QSGW gives K2NiF4-type Rb2ZnF4 a theoretical minimum direct energy gap of 11.34 eV.

PET-OMat-S (machine-learned potential) predicts that NiWP2 (P63/mmc) has an atomic volume of 13.7 Å^3/atom.

When unstrained AlSb (F-43m) is measured, the volume is 28.86 Å³/atom (diffraction). PET-MAD-S 1.6+D3(BJ) (machine-learned potential) gives AlSb (aluminum antimonide) (#136) (uniaxial strain ∥ [110]: -1.5%) an atomic volume of 30.3 Å^3/atom.

r²SCAN gives PbSn intermetallic (#166) (uniaxial strain ∥ [1-100]: -3%) a density of electronic states g(E) within roughly 0.2 eV on either side of the Fermi level of 0.163 states/eV per atom, a strain energy of 4.428 meV per atom and a uniaxial stress σ (positive in tension) of -1.234 GPa.

PET-OMat-S (machine-learned potential) gives YNiSb (yttrium nickel antimonide) (#194) (lattice parameters set to YNiAs values) a lowest zone-center optical phonon frequency (negative if imaginary) of -77.24 cm⁻¹.

HSE06 predicts that Ba2SrMnReO8 (#160) (remark: doubtful: the cell and its end members may not have kept one structure) has an energy of mixing ΔE_mix (reference states: Ba2SrMn2O8 and Ba2SrRe2O8, both in space group R-3m) of 12.67 meV per atom.

SevenNet-0+D3(BJ) (machine-learned potential) predicts that Ca2BiSbO6 (#12) (lattice parameters set to Ca2InSbO6 values) has a lowest zone-center optical phonon frequency (negative if imaginary) of -90.85 cm⁻¹.

SevenNet-l3i5 (machine-learned potential) gives Sc2ZrN3 (Immm) (-1.5% uniaxial strain along [010]) an atomic volume of 11.7 Å^3/atom.